DFT results

[r2SCAN+U] trigonal Ti4Ni15O24 (No. 164): magnetic moment per atom = 0.37 μ_B/atom
[r²SCAN] tetragonal Ti5Si4(1 0 0) slab (No. 92): specific surface energy = 2.17 J/m2
[G₀W₀@r2SCAN] orthorhombic GaLiSe2 (No. 33), atoms: as cut: calculated fundamental band gap from G₀W₀ = 3.83 eV [measured: band gap 3.66 eV (at 80 K, from the optical absorption edge, on a single crystal)]
[r²SCAN] tetragonal AlYb2Si2 (No. 127): magnetic moment per atom = 0.00 μ_B/atom
[HSE] monoclinic HgCu2GeTe3S (No. 8): calculated band gap = 0.36 eV
[r²SCAN] LiNbO3-type TiZnO3: compression modulus = 195 GPa
[the study of a defect in HSE06 (with r2SCAN's lattice and size correction)] tetragonal Bi2O2Se (No. 139), point defect Ge_{Bi}: HSE06 donor ionization energy = 0.29 eV, EA − E_VBM of the defect (HSE06) = 0.80 eV, deepest defect transition level measured from the nearer of the VBM and CBM (HSE06) = 0.29 eV
[r²SCAN] Co11AuGa24 (I4/mmm): formation energy = -0.16 eV per atom